Simulation summary

DFT (PBE) gives molybdenum cobalt arsenide (MoCo₂As₁₂) in C2/c a V/N of 18 Å³/atom.

rigid-ion Morse (force field) gives barium strontium titanium oxide (Ba₂SrTi₃O₉) in Amm2 (-2.25% uniaxial strain parallel to [100]) (remark: doubtful) a V/N of 12 Å³/atom.

DFT (LDA) gives intermetallic Mo₃Mn₃IrPt in Pm ((001) biaxial strain, ε = +4.5%) a V/N of 14 Å³/atom.

In the lab, BiTe (P-3m1) shows a volume of 33.89 Å³/atom (diffraction). PET-MAD-S 1.6+D3(BJ) (machine-learned potential) gives tsumoite (bismuth monotelluride) a V/N of 35 Å³/atom.

DFT (PBE) gives Y2ScInN4 in C2/m (-1% biaxial strain in the (100) plane) a V/N of 13 Å³/atom.

Experiment gives SnO2 (P42/mnm) a volume of 11.92 Å³/atom (diffraction). DFT (r2SCAN) predicts that alpha-PbO2-type tin(IV) oxide in Pbcn has a V/N of 12 Å³/atom.

Stillinger-Weber (force field) predicts that CdZnSeTe in Pmm2 has a V/N of 28 Å³/atom.

In the lab, unstrained Co9S8 (Fm-3m) shows a volume of 14.39 Å³/atom (diffraction). DFT (PBEsol) predicts that cobalt pentlandite (Co₉S₈) ((001) biaxial strain, ε = +2%) has a V/N of 14 Å³/atom.

PET-OMat-S (machine-learned potential) predicts that MnZn4 in Im-3m (remark: not the ground state) has a V/N of 19 Å³/atom.

MACE-MPA-0 (machine-learned potential) predicts that Cd2HfSnO6 in I4/m has a V/N of 13 Å³/atom.

PET-OMAD-S (machine-learned potential) predicts that indium gallium aluminum arsenide (In₄GaAlAs₆) in P3m1 ((0001) biaxial strain, ε = +0.8%) has a V/N of 27 Å³/atom.

In experiments on NaH2As3O9 (P-1), the volume is 11.56 Å³/atom (diffraction). SevenNet-l3i5 (machine-learned potential) gives NaH2As3O9 in P-1 a V/N of 12 Å³/atom.